Hf3O4F4 (space group #65); PBE0; calculated smallest valence-to-conduction band separation at the same k-point 6.93 eV; D_calc 7.50 g/cm3; signed distance to the hull of all other phases (positive above) 3 meV atom⁻¹
Bi2Th3O7Se2 (space group #129); r²SCAN+rVV10; average volume per atom 18 Å3/atom
KLu(SO4)2 (space group #164); DFT (r2SCAN); D_calc 3.55 g/cm3; signed distance to the hull of all other phases (positive above) 17 meV atom⁻¹; E_coh 5.01 eV per atom
CoICl (space group P3m1); r²SCAN+U+rVV10; average volume per atom 26 Å3/atom
V7Be (space group Pm-3); DFT (PBE); calculated VBM–CBM gap 0.0 eV
HgBe4Te5 (space group #82); hybrid DFT (HSE06); average volume per atom 24 Å3/atom
CsCr5Te2S6 (space group #12); DFT (PBE); average volume per atom 21 Å3/atom
LuRu2CP (space group #63); DFT (r2SCAN); calculated VBM–CBM gap 0.0 eV
Sr3CdBr8 (space group #166); DFT (r2SCAN); r2SCAN electronic dielectric constant 3.14
K2SiO3 (space group #63); hybrid DFT (HSE06); average volume per atom 17 Å3/atom [observed: K2SiO3 (P21/c): volume = 16.80 Å³/atom (diffraction)]
Li2TiF6 (space group #136); DFT (PBE); shear modulus G 27 GPa; modulus of elasticity 69 GPa
TlAsO4 (space group #88); r²SCANh; calculated smallest valence-to-conduction band separation at the same k-point 1.77 eV; D_calc 8.20 g/cm3; signed distance to the hull of all other phases (positive above) -20 meV atom⁻¹
LiScBe2Si2 (space group #164); DFT (r2SCAN); magnetic moment 0.0 μ_B/atom
Mn2ScNbO6 (space group #146); r²SCAN+U; ΔH_f -2.9 eV per atom
ZnAl3ZrN5 (space group R3m); DFT (r2SCAN); magnetic moment 0.0 μ_B/atom
K2CrO4 (space group P-3m1); hybrid DFT (HSE06); calculated VBM–CBM gap 4.6 eV